[r²SCAN+U] Sr₇PbCu₁₆O₂₄ [Pmmm]: volume = 13.3 Å³/atom
[r²SCAN] LiAlC [P4₂/mmc], no spin: volume = 9.8 Å³/atom
[r²SCAN] CoB [Pnma]: volume = 7.6 Å³/atom [experiment: volume = 7.86 Å³/atom (diffraction)]
[r²SCAN] Pd₃Se [Cmcm]: volume = 16.7 Å³/atom
[r²SCAN] Ti₃W₄C₇ [R3̄m]: volume = 10.2 Å³/atom
[r²SCAN] Th₂PaP₄ [I4̄2d]: volume = 22.4 Å³/atom
[r²SCAN] CaYSc₂Si₂S₂ [Pmmn]: volume = 20.0 Å³/atom
[r²SCAN] CaNb₂O₄ [Pbcm]: volume = 12.6 Å³/atom [experiment: volume = 12.55 Å³/atom (diffraction)]
[r²SCAN] Y2NiS [Cmcm]: volume = 20.9 Å³/atom
[r²SCAN+rVV10] Sr₂YBiO₆ [P2₁/c]: volume = 14.7 Å³/atom
[r²SCAN] SiO₂ [I4̄3m]: volume = 18.8 Å³/atom [experiment: SiO2 (P3221): volume = 12.54 Å³/atom (diffraction)]
[r²SCAN] LuGe [P6̄2m]: volume = 23.3 Å³/atom
[r²SCAN] TlVO₃ [C2/c]: volume = 18.0 Å³/atom
[r²SCAN] AgTiIO₆ [P312]: volume = 13.2 Å³/atom
[r²SCAN+rVV10] CdIn4P4Se [R3m]: volume = 26.0 Å³/atom
[r²SCAN+U+rVV10] LiCuO₂ [P1̄], no spin: volume = 9.5 Å³/atom
[r²SCAN] Co₃BeAl₂ [P3̄m1]: volume = 10.4 Å³/atom
[r²SCAN+rVV10] MgSn(BO₃)₂ [R3̄]: volume = 9.5 Å³/atom [experiment: volume = 9.55 Å³/atom (diffraction)]
[r²SCAN0] SrSc₇In₇SnF₄₈ [P1]: volume = 16.0 Å³/atom
[r²SCAN] Ti₃Mo₂SiC₄ [P6₃/mmc]: volume = 11.1 Å³/atom
[r²SCAN] Ba₄La₆Si₆O₂₅ [Pm]: volume = 15.4 Å³/atom
[r²SCAN+rVV10] MoN₂ [P6₃/mmc]: volume = 9.4 Å³/atom
[r²SCAN] WNiSi [Pnma]: volume = 12.5 Å³/atom
[HSE06] CuAlTe₂ [Pmc2₁]: volume = 27.7 Å³/atom